DFT results

* NaZnAs (space group P4/nmm), elements: As and Zn: r2SCAN+rVV10 lowest E_f(As_Zn + Zn_As) 3.60 eV
* NaPt8 (space group C2/m), (001) surface: DFT (r2SCAN) work function 3.88 eV
* type-I clathrate Ge (space group No. 223), (2 1 0) slab: DFT (r2SCAN) (remark: may be polar) γ_surf 0.95 J/m^2 [lab value: Ge (Fd-3m): surface energy 1.06 J/m² ({111} implied)]
* La2OsPtAl2 (space group Pmc21), (011) surface: DFT (r2SCAN) γ_surf 0.99 J/m^2
* YCu3I6 (space group No. 163): DFT (r2SCAN) mass density 4.15 g/cm³, formation energy ΔEcp relative to the most competing phases 41 meV atom⁻¹, cohesive energy Ec 3.08 eV atom⁻¹
* Al2PI2Cl (space group No. 122): DFT (r2SCAN) V/N 31.2 A^3/atom
* Sr3Al2N4 (space group Pnna), neutral N vacancy, N-rich: DFT (r2SCAN) formation energy 3.89 eV
* MnSc2O4 (space group No. 227), (3 1 1) slab: r2SCAN+U γ_surf 1.52 J/m^2
* Hf3Hg2B5 (space group No. 164), (0001) slab: DFT (r2SCAN) work function 4.59 eV
* AgSbS2 (space group Pnma), Pd on Ag's site: the study of a defect (r2SCAN+rVV10, along one configuration coordinate) acceptor emission bandwidth at RT 0.28 eV, defect Huang-Rhys factor S 10.6
* Ga2Al4O9 (space group P-3c1): DFT (r2SCAN) V/N 8.9 A^3/atom
* Ba5W4O15 (space group No. 194), (0001) slab: DFT (r2SCAN) r2SCAN molecular adsorption energy of H2 -0.07 eV
* CaMgCu2Al2 (space group Cmmm), (221) surface: DFT (PBEsol) γ_surf 1.09 J/m^2
* BiB3O6 (space group No. 29): HSE06+D3 calculated bandgap energy 5.50 eV [lab value: BiB3O6 (C2): band gap 4.55 eV (single crystal)]
* Cu6Si (space group No. 63): DFT (r2SCAN) mass density 8.43 g/cm³, formation energy ΔEcp relative to the most competing phases 22 meV atom⁻¹, cohesive energy Ec 4.04 eV atom⁻¹, density of states at the Fermi energy 0.25 per eV per atom
* L11 PtCu (space group R-3m): DFT (r2SCAN) bulk elastic modulus 219 GPa
* Na2Al2Si2Te2Se5S (space group No. 2): r2SCAN+rVV10 heat of formation -0.82 eV atom⁻¹
* D019 Ni3In: DFT (r2SCAN) heat of formation -0.06 eV atom⁻¹ [lab value: formation enthalpy -46.93 kJ/mol (298.15 K, experimental value quoted from Schmid)]
* Mo4SiSe8 (space group No. 216): r2SCAN+rVV10 mass density 6.61 g/cm³, formation energy ΔEcp relative to the most competing phases 68 meV atom⁻¹, cohesive energy Ec 4.51 eV atom⁻¹
* Ag3NbS4 (space group No. 215), (1 0 0) slab: DFT (r2SCAN) valence band maximum below the vacuum level 4.68 eV
* sulvanite-type Cu3NbTe4: DFT (r2SCAN) calculated bandgap energy 1.12 eV
* CuTi6N3S6 (space group No. 162), (0001) slab, slab: large: DFT (r2SCAN) ΔE_F* (r2SCAN) 0.09 eV
* VRu6Ir2 (space group No. 63), (0 0 1) slab: DFT (r2SCAN) γ_surf 2.74 J/m^2
* Ga5As3S3 (space group Pna21): r2SCAN+rVV10 heat of formation -0.59 eV atom⁻¹